First-principles data

Experiment gives unstrained ZrS2 (phase not stated) a band gap of 1.68 eV (indirect). At the GW (G0W0 from r2SCAN) level, rhombohedral zirconium disulfide (space group R3̄m) (-3% biaxial strain in the (0001) plane) shows a calculated bandgap of 1.43 eV. According to HSE06+D3(BJ), Bi8Te9S3 (space group Pm) has a calculated bandgap of 1.07 eV. According to SOGGA, rhombohedral GaSbAs₂ (space group R3̄m) has a basal-plane resistivity scaling figure of merit (ρ0λ) of 10.01 10⁻¹⁶ Ω m² and a ρ0λ along c of 9.035 10⁻¹⁶ Ω m². According to HSE06, BaSrCl4 (space group P4/mmm) has a calculated bandgap of 6.37 eV. At the LDA level, trigonal tin carbide (space group P3m1) (+2.4% biaxial strain in the (0001) plane, other dimensions held) shows a calculated smallest direct gap of 0.518 eV. At the Stillinger-Weber (force field) level, 2H-zinc selenide (+0.5% uniaxial strain along [11-20]) shows a strain energy Es of 0.132 meV atom⁻¹ and a uniaxial tensile stress (negative in compression) of 0.379 GPa. At the PBEsol level, monoclinic In₂BiSbTe₄ (space group P2/m) shows an E_form of -0.20 eV per atom. When CrB4 (Immm) is measured, the volume is 7.48 Å³/atom (293 K, diffraction). At the SCAN+rVV10 level, CrB4 (space group Pnnm) shows an average volume per atom of 7.3 A^3/atom.